Calculated properties

compound; symmetry; system; functional; remark; result; experiment
strontium plumbate (SrPbO3); Pm-3m, #221; with the lattice vectors of SrTiO3; DFT (PBE); -; "polycrystalline shear modulus in the Voigt-Reuss-Hill approximation 101.7 GPa; modulus of elasticity (Hill average) 276.2 GPa; elastic tensor component C11 600.9 GPa; elastic tensor component C12 187.5 GPa; elastic tensor component C44 60.48 GPa; Poisson's ratio νH in the Hill approximation 0.358"; -
ZrO2; P42/nmc; -3.6% biaxial strain in the (110) plane; DFT (PBE); -; "strain energy 39.77 meV per atom; average in-plane stress (tensile positive) -16.39 GPa"; -
niobium phosphide (NbP); I41md, #109; (001) biaxial strain, ε = +1.6%; PET-OMAD-S (machine-learned potential); -; atomic volume 16 Å³ per atom; -
Au; Fm-3m; at 4 GPa; EAM (force field); -; atomic volume 17 Å³ per atom; Au (Fm-3m) at ambient pressure: volume = 16.88 Å³/atom (293 K, diffraction)
NbPBr; P-6m2, #187; (0001) biaxial strain, ε = +1.5%; PBE+D3(BJ); -; relative change in the (0001) interplanar spacing -0.963 %; -
arsenic pentafluoride (AsF5); P63/mmc, #194; -; rev-vdW-DF2; doubtful; hole eff. mass (directional harmonic avg.) 8.920 m₀; -
TiSiO4; C2; -; r2SCAN meta-GGA; -; hole eff. mass (directional harmonic avg.) 2.162 m₀; -
CoRu2; Fmmm, #69; -; DFT (PBEsol); -; "electronic DOS in a window of about ±0.2 eV centered on the Fermi energy 1.570 states/eV per atom; average band velocity magnitude at EF 3.458 10⁵ m/s; spin polarization ratio near the Fermi energy -12.36 %; maximum local spin moment 1.746 μ_B"; -
diamond-cubic Ge; Fd-3m; at 1.5 GPa; DFT (PBE); -; calculated band gap 0.3 eV; -
α-cristobalite SiO2; P43212; +2.25% shear strain between [001] and [100]; HSE06 hybrid DFT; -; calculated band gap 7.5 eV; unstrained SiO2 (amorphous, fused silica): band gap = 9.0 eV (298 K)
rutile WO2; P42/mnm; +1.5% biaxial strain in the (001) plane; DFT-LDA; -; "electronic DOS in a window of about ±0.2 eV centered on the Fermi energy 0.238 states/eV per atom; strain energy 10.54 meV per atom; average in-plane stress (tensile positive) 10.54 GPa"; -
CuZnSe2; R3m; +2% biaxial strain in the (0001) plane, other dimensions held; LAK; -; "electronic DOS in a window of about ±0.2 eV centered on the Fermi energy 0.527 states/eV per atom; average band velocity magnitude at EF 4.177 10⁵ m/s"; -
clausthalite (lead selenide); -; -; DFT-LDA; -; heat of formation -0.5 eV per atom; formation enthalpy = -24.6 kcal/mol (298 K)
Au3Li3PAs; P3m1, #156; -; DFT (PBEsol); -; "density ρ 9.110 g cm⁻³; nearest-neighbor distance averaged over all atoms 2.579 Å; cell parameter a 4.394 Å; c-axis lattice parameter 7.822 Å; average first-shell bond length around the Au site 2.837 Å"; -
ordered TiS0.5Te1.5; P3m1, #156; -; optB88-vdW; doubtful: so small a gap may close between the k-points; calculated band gap 0.0 eV; -
cubic manganese hexafluorozirconate; -; -; DFT (PBEsol); -; "cell parameter a 8.211 Å; density ρ 3.121 g cm⁻³; nearest-neighbor distance averaged over all atoms 2.022 Å"; a = 8.177 Å (300 K, powder X-ray diffraction), density = 3.177 g/cm³ (cubic, ordered ReO3 type, X-ray density)
wurtzite copper(I) chloride; P63mc, #186; -; PET-OMat-S (machine-learned potential); without LO-TO splitting; maximum zone-center phonon frequency (no LO-TO splitting) 254 1/cm; CuCl (F-43m): highest zone-centre phonon = 166 cm⁻¹ (4.2 K, inelastic neutron scattering)
hexagonal cadmium sulfide; -; -; DFT (PBEsol); -; "polycrystalline shear modulus in the Voigt-Reuss-Hill approximation 17.54 GPa; modulus of elasticity (Hill average) 48.08 GPa; elastic tensor component C11 86.71 GPa; elastic tensor component C12 52.93 GPa; elastic tensor component C13 45.51 GPa"; shear modulus = 15 GPa (hexagonal, polycrystal, 293 K), Young's modulus = 42 GPa, C11 = 90.7 GPa, C12 = 50.4 GPa (single crystal, 298 K), C13 = 46.16 GPa (hexagonal, single crystal, 298 K)
Pb2MgTeO6; Fm-3m, #225; (001) biaxial strain, ε = +1.5%; AM05; doubtful; hole eff. mass (directional harmonic avg.) 1.520 m₀; -
TaNbP2; C2; -1% biaxial strain in the (010) plane; DFT (PBE); -; "maximum first-shell bond length around niobium 2.533 Å; relative change in the (010) interplanar spacing 0.943 %"; -
Ga4Al3Sb7; R3m; -; r2SCAN meta-GGA; -; atomic volume 29 Å³ per atom; -
In6TeSe2S3; Cm; -2.4% uniaxial strain along [100]; r2SCAN+D3(BJ); -; effective mass of electrons 0.14 m₀; -
rock salt aluminum nitride; -; (111) biaxial strain, ε = +1%; MEAM (force field); -; "strain energy 3.621 meV per atom; average in-plane stress (tensile positive) 6.601 GPa"; -
praseodymium nitride (PrN); Fm-3m, #225; (001) biaxial strain, ε = +1%; r2SCAN meta-GGA; doubtful: the cell isn't fully relaxed; atomic volume 17 Å³ per atom; unstrained PrN (Fm-3m): volume = 16.93 Å³/atom (diffraction)